First-principles data

| Compound | Symmetry | Functional | Result | expt. |
|---|---|---|---|---|
| ordered Cs0.6Rb0.4Br | C2/m | HSE06 | theoretical least direct gap 5.53 eV; theoretical band gap with spin-orbit coupling 5.35 eV; theoretical least direct gap with spin-orbit coupling 5.35 eV | - |
| K2TlScF6 (potassium thallium scandium fluoride) | R-3 | HSE06 | theoretical least direct gap 6.08 eV; theoretical band gap with spin-orbit coupling 5.83 eV; theoretical least direct gap with spin-orbit coupling 5.83 eV | - |
| Br4Cl2Cs2Pu | C2/m | HSE06 | theoretical least direct gap 2.30 eV | - |
| Tl2Cu2SnS4 (thallium copper tin sulfide) | Ibam | HSE06 | theoretical least direct gap 1.55 eV; theoretical band gap with spin-orbit coupling 0.91 eV; theoretical least direct gap with spin-orbit coupling 1.39 eV | band gap = 1.4 eV (powder) |